DFT results

| Crystal | Symmetry | System | lab value | Method | Remark | Result |
|---|---|---|---|---|---|---|
| cadmium bismuth phosphide CdBiP | C2 | - | - | r2SCAN+rVV10 | - | mean free path above which phonons carry half of the heat at 300 K (Boltzmann transport, r²SCAN) 26.5 nm; four-phonon contribution to the total scattering rate of heat-carrying phonons at 300 K (BTE, r2SCAN) 11.0 % |
| lithium niobium oxide Li7NbO6 | P1 | - | - | HSEsol | - | calculated minimum direct band gap 5.76 eV; calculated band gap in the presence of spin-orbit coupling 5.55 eV; ρ_calc 3.24 g/cm^3; formation energy ΔE_cp relative to the most competing phases 21 meV per atom |
| 3R-NbS2 | - | - | density 4.4 g/cm³ (rhombohedral, 298 K) | rev-vdW-DF2 | - | ρ_calc 4.51 g/cm^3; formation energy ΔE_cp relative to the most competing phases 10 meV per atom; DOS(E_F) 0.94 per eV per atom |
| LaAc4Pt4 | C2/m | - | - | DFT (r2SCAN) | the magnetic order is undecided | net magnetic moment μ 0.03 μB/atom |
| YAl3Cl12 | P3112 | - | - | r2SCAN+rVV10 | - | mean atomic volume 29.6 Å³ per atom |
| La5Pd2Ga3 intermetallic | Cmcm | - | - | DFT (r2SCAN) | - | net magnetic moment μ 0.00 μB/atom |
| Ti3SiN2 | P63/mmc | - | - | DFT-PBEsol | - | ρ(300 K) for 8 nm × 8 nm wire 58.4 μΩ-cm |
| neodymium thorium antimonide NdThSb2 | I41/amd | - | - | linear response in r2SCAN | - | electron-phonon coupling constant λ 0.24 |
| Cu2MnAl Heusler alloy | Fm-3m | double counting: following, bands: r2scan, kelvin: 600 | - | r2SCAN+DMFT at 600 K, paramagnetic, with an assumed rate for phonons | - | DMFT-calculated dc resistivity in the PM phase at 600 K 114 μΩ-cm; paramagnetic DMFT Seebeck coefficient at 600 K 14.6 μV K⁻¹ |
| ScMgTl intermetallic | P63/mmc | - | - | DFT (r2SCAN) | - | enthalpy of formation -0.30 eV/atom |
| cesium thallium oxide Cs4Tl2O | R-3m | (01-12) face | - | DFT (r2SCAN) | - | ionization energy 1.33 eV |
| FeCo8 intermetallic | I4/mmm | - | - | r2SCAN, with independent particles | - | k (film, λ = 193 nm) 1.62; thin-film refractive index (n) at λ = 193 nm 1.21; film thickness required to reach an optical density of 3 at 193 nm 69 nm |
| Ti3Zn2Al2 intermetallic | Cmmm | - | - | DFT (r2SCAN) | the magnetic order is undecided | net magnetic moment μ 0.00 μB/atom |
| Nb7Fe6 μ phase | - | - | - | DFT (r2SCAN) | - | mean atomic volume 15.0 Å³ per atom |
| PtPb2 intermetallic | Fm-3m | (331) face | - | DFT (r2SCAN) | - | surface energy 0.49 J/m^2 |
| yttrium nickel germanide YNiGe2 | Cmcm | - | - | r2SCAN+rVV10, for the best-conducting or the mean polarisation | above a zero of ε1 at 1.75 eV that is too damped to count | energy ħω_pl of the lowest plasma resonance (highest-conductivity or mean polarisation) 16.51 eV |
| Sr6La2Al5Ta3O24 | R-3m | - | - | hybrid DFT (HSE06) | - | mean atomic volume 11.5 Å³ per atom |
| magnesium zirconium nitride MgZr2N3 | Pnma | - | - | DFT (r2SCAN) | - | polarization contrast in reflectance at 633 nm 55 points; mean interband contribution to Im ε between 800 and 2500 nm 7.9; average 700–1350 nm optical absorption per particle volume for a small spherical nanoparticle in water 18.7 μm² per μm³; average 400–700 nm optical absorption per particle volume for a small spherical nanoparticle in water 20.1 μm² per μm³ |
| thallium mercury telluride Tl2Hg3Te4 | C2/c | - | volume 31.42 Å³/atom (293 K, diffraction) | r2SCAN+rVV10 | - | mean atomic volume 32.4 Å³ per atom |
| calcium gallium tin nitride Ca2GaSnN | P21/m | - | - | hybrid DFT (HSE06) | - | calculated VBM–CBM gap 0.00 eV |
| potassium cerium manganese oxide K2CeMnO4 | P2/m | - | - | r2SCAN+U | - | net magnetic moment μ 0.00 μB/atom |
| yttrium zirconium oxide Y2ZrO5 | C2/c | (11-2) face | - | DFT (r2SCAN) | - | surface energy 0.65 J/m^2 |
| Mg2Au intermetallic | I4/mcm | - | - | DFT (r2SCAN) | - | net magnetic moment μ 0.00 μB/atom |
| Ti2Al3 intermetallic | P4/m | - | - | r2SCAN, from the Fermi surface | - | directionally averaged Drude plasma energy 3.30 eV |
| Bi2AlSe2BrCl4 | P-1 | - | - | HSE06, with r2SCAN's spin-orbit correction | - | calculated bandgap of the photodiode absorber 1.15 eV |
| DySnO3Cl | C2/m | - | - | r2SCAN+rVV10 | - | ρ_calc 6.35 g/cm^3; formation energy ΔE_cp relative to the most competing phases 48 meV per atom |
| ordered Ga0.5Al0.5N(120) slab | Pna21 | - | - | r2SCAN+rVV10 | - | surface energy 2.34 J/m^2 |
| thallium mercury selenide Tl2HgSe2 | Pbam | - | - | rev-vdW-DF2 | - | ρ_calc 8.32 g/cm^3; formation energy ΔE_cp relative to the most competing phases 28 meV per atom |
| Ti4NbIn3 | P4/mmm | - | - | DFT (r2SCAN) | - | net magnetic moment μ 0.00 μB/atom |
| Zr3Co3In | Cmcm | - | - | DFT (r2SCAN) | - | mean atomic volume 16.8 Å³ per atom |
| NaNi4As3 | P4/mmm | - | - | DFT (r2SCAN) | - | net magnetic moment μ 0.00 μB/atom |
| Bi2O2(SO4) | P21/c | - | - | hybrid DFT (HSE06) | - | mean atomic volume 16.1 Å³ per atom |